Simulation summary

According to r2SCAN-L, Li₂RhSb (No. 216) has an average volume per atom of 15.2 Å³ per atom.

According to PBEsol, BaPdAg2 (R-3m) (remark: without LO-TO splitting) has a highest phonon wavenumber at q = 0 (without LO–TO splitting) of 179 cm⁻¹.

At the r²SCAN level, Cu₂NiSc₃ (No. 65) (under an applied pressure of 8 GPa) shows an average volume per atom of 15.4 Å³ per atom.

According to DD-r2SCANH, CsKNaSb (No. 164) (-3% [112̄0] uniaxial strain) has a calculated VBM–CBM gap of 1.38 eV.

According to r²SCAN, Cd₅NiO₆ (No. 12) has a maximum site-projected spin moment of 1.671 Bohr magnetons.

According to HSE06, orthorhombic tridymite (silicon dioxide) (No. 20) ((100) in-plane biaxial strain of +1%) has a calculated smallest direct gap of 7.330 eV, a strain energy of 0.899 meV/atom and a ⟨σ∥⟩ (tension positive) of 0.911 GPa. When unstrained SiO2 (P42/mnm) is measured, the optical gap is 8.75 eV (single crystal, 290 K, optical absorption threshold).

At the HSE06 level, BaPtO3 (Cmcm) shows a theoretical density of 9.344 g/cm³, an average nearest-neighbor distance of 2.158 angstrom, a length of lattice vector a of 3.238 angstrom, a length of lattice vector b of 10.86 angstrom, a c of 7.691 angstrom and a mean interatomic distance between barium and its 8 nearest neighbouring atoms of 2.687 angstrom.

According to PBEsol, InNZr₂ (No. 166) (constrained to the Ti₂InN lattice) has a room-temperature resistivity of 14.2 uOhm cm.

At the rVV10 level, In₃Te₄ (No. 166) ((0001) in-plane biaxial strain of -1%) (remark: without LO-TO splitting) shows a highest phonon wavenumber at q = 0 (without LO–TO splitting) of 142 cm⁻¹.

At the HSE06+D3(BJ) level, Ga₂InSe₂Te (No. 156) ((0001) in-plane biaxial strain of +3.6%) shows a calculated smallest direct gap of 0.277 eV, a strain energy of 20.38 meV/atom and a ⟨σ∥⟩ (tension positive) of 3.181 GPa.

At the r2SCAN+D3(BJ)-ATM+SOC level, Au6MgAl (Fm-3m) shows a density of states N(E) averaged over approximately EF ± 0.2 eV of 0.292 states/eV per atom.

According to r²SCAN, AgNa₂O₄P (No. 121) (remark: without LO-TO splitting) has a highest phonon wavenumber at q = 0 (without LO–TO splitting) of 994 cm⁻¹.